Computed values

1. Tb3O4F (space group C2/m): r2SCAN meta-GGA (remark: 4f moments left out) total magnetic moment per atom 0.00 μB per atom
2. Tl<sub>2</sub>VO<sub>3</sub> (space group P2<sub>1</sub>/m): r²SCAN+U (remark: the magnetic order is undecided) total magnetic moment per atom 0.17 μB per atom
3. TiTaWSb (space group Pmmm): r²SCAN, intrinsic part, bands filled at 300 K r2SCAN spin Hall conductivity with spin polarization parallel to the spin current 92 ħ/e S/cm, σ<sub>SH</sub> (r2SCAN) -595 ħ/e S/cm
4. WBSe<sub>3</sub> (space group R3m), (0001)-oriented surface: r²SCAN+rVV10 γ<sub>surf</sub> 0.17 J/m2
5. Sn<sub>5</sub>Te<sub>3</sub>SeS (space group R3m): r²SCAN+rVV10 density 6.17 g/cm³, formation energy with respect to competing phases 38 meV atom⁻¹, crystal binding energy relative to isolated atoms 3.36 eV per atom
6. ThMgAsN (space group P4/nmm), temperature: 300: Boltzmann equation in PET-MAD, on a structure that the potential relaxed and DFT didn't direction-averaged lattice thermal conductivity at 300 K from the phonon BTE with a machine-learning interatomic potential 9.53 W/mK, maximum directional lattice thermal conductivity κ<sub>lat</sub> at T = 300 K (BTE with MLIP force constants) 13.36 W/mK, lattice thermal conductivity along the least conductive direction at 300 K (BTE, machine-learned potential) 1.85 W/mK, κ<sub>ph</sub> anisotropy ratio (max/min, 300 K, MLFF + BTE) 7.20, average isotopically pure lattice thermal conductivity at 300 K (BTE, machine-learning potential) 9.80 W/mK, mean frequency-normalised phonon linewidth at 300 K from MLIP-based Boltzmann transport 1.09 %
7. Cu2Ta4O11 (space group P1): r²SCAN+U V/N 12.3 Å3/atom
8. Ag<sub>3</sub>TaTe<sub>4</sub> (space group P-43m), temperature: 300, bands: hse06, carriers: holes, doping: 19: perturbation theory (r²SCAN) electronic dielectric constant supplied to AMSET 6.7
9. Ca<sub>3</sub>Pd (space group Pnma), (0 1 1)-oriented surface: r2SCAN meta-GGA vacuum work function 2.57 eV
10. Ba<sub>4</sub>Al<sub>6</sub>WO<sub>16</sub> (space group I-4m2): r2SCAN meta-GGA V/N 16.8 Å3/atom
11. Mn<sub>10</sub>FeGe<sub>9</sub>N<sub>20</sub> (space group I-4): r2SCAN meta-GGA modulus of rigidity 72 GPa, Young modulus 189 GPa
12. Si<sub>4</sub>B<sub>30</sub>As<sub>4</sub>P (space group P-1): r²SCAN+rVV10 formation energy with respect to competing phases 17 meV atom⁻¹
13. VW<sub>2</sub>Se<sub>2</sub>S<sub>2</sub> (space group P-1): HSE06, on the structure from r²SCAN+rVV10 electronic dielectric constant 13.75
14. SnGeTe2 (space group Cm): r²SCAN+rVV10 total magnetic moment per atom 0.00 μB per atom
15. Sc<sub>11</sub>ZrO<sub>16</sub> (space group I4/mmm): r2SCAN meta-GGA modulus of rigidity 121 GPa, Young modulus 301 GPa
16. KNbSe<sub>2</sub> (space group Cm): r²SCAN+rVV10 V/N 23.6 Å3/atom; vs measured: KNbSe2 (P63/mmc): volume 22.34 Å³/atom (diffraction)
17. K<sub>5</sub>(O<sub>2</sub>)Br<sub>3</sub> (space group P4/mbm): r²SCAN+rVV10 V/N 29.0 Å3/atom
18. BaAgAlAs<sub>2</sub> (space group Cccm): HSE06 hybrid DFT calculated minimum direct energy gap 0.98 eV, density 5.78 g/cm³, formation energy with respect to competing phases 0 meV atom⁻¹
19. Ga<sub>2</sub>Nb<sub>4</sub>O<sub>13</sub> (space group C2/m): r2SCAN meta-GGA total (electronic + ionic) dielectric constant 19.5
20. Ta8MoGa2Sn (space group P42/mmc), (201) surface: r2SCAN meta-GGA γ<sub>surf</sub> 2.38 J/m2
21. Mo2Te3Se (space group P63/mmc): r²SCAN+rVV10 B<sub>0</sub> 41 GPa
22. Zn<sub>2</sub>ScAlO<sub>5</sub> (space group P6<sub>3</sub>/mmc): r2SCAN meta-GGA density 4.73 g/cm³, formation energy with respect to competing phases 45 meV atom⁻¹, crystal binding energy relative to isolated atoms 5.45 eV per atom
23. CaSO<sub>4</sub> (space group I-42m): r²SCAN+rVV10, harmonic r2SCAN frequency of the lowest optical mode at Γ (negative values denote imaginary frequencies) 169 cm-1, highest q = 0 phonon frequency from the analytic part of the r2SCAN dynamical matrix 1105 cm-1, lowest wavenumber of the cell-doubling phonons calculated with r2SCAN (negative if imaginary) 75 cm-1, wavenumber of the largest imaginary mode at the r²SCAN level (written as negative, 0 if absent) 0 cm-1, phonon cutoff frequency from r2SCAN 1201 cm-1, average phonon frequency (r2SCAN) 493 cm-1; vs measured: CaSO4 (Cmcm): highest zone-centre phonon 1160 cm⁻¹ (Raman)
24. Hg<sub>2</sub>ZnIn<sub>6</sub>P<sub>5</sub>S<sub>4</sub> (space group I-4m2): r²SCAN+rVV10 modulus of rigidity 18 GPa, Young modulus 50 GPa